crystal; symmetry; case; functional; V/N [Å^3/atom]; experimental value
aluminum; Pm-3n; -; OFR2; 16.3; Al (Fm-3m): volume = 16.60 Å³/atom (diffraction)
Ta7Ni; Im-3m; -; PET-OMat-S (machine-learned potential); 17.3; -
beta-CuCNS; R3m; -1% biaxial strain in the (10-10) plane; r2SCAN; 16.8; unstrained CuCNS (Pbca): volume = 16.53 Å³/atom (diffraction)
AgZnAlSe3; Cc; -; HSE06; 24.3; -
Fe5Pt6Mn; Cmmm; -; PBEsol; 13.5; -
RbHf2Cl6; P-31m; -; r2SCAN; 29.0; -
Pd5Zn; P4/mmm; -; PBEsol; 14.3; -
CoRu5Sn6; C2/m; +2.4% biaxial strain in the (001) plane; PBEsol; 19.3; -
Mg2AuZn3; R-3m; -; PBEsol; 16.4; -
CuRuNb2; P4/mmm; -; r2SCAN; 15.3; -
HgZrF6; P-31c; -; r2SCAN; 16.2; -
LuPt7; Fm-3m; -; r2SCAN; 16.0; -
Pb3GeO; Pm-3m; -; r2SCAN; 24.7; -
V3Te2Se2; C2/m; no spin; PBEsol; 18.8; -
TiMo3S6Te2; P3m1; -0.8% biaxial strain in the (0001) plane; r2SCAN+D3(BJ); 19.5; -
MgPbZn2Se4; I-42m; -; BEEF-vdW; 28.7; -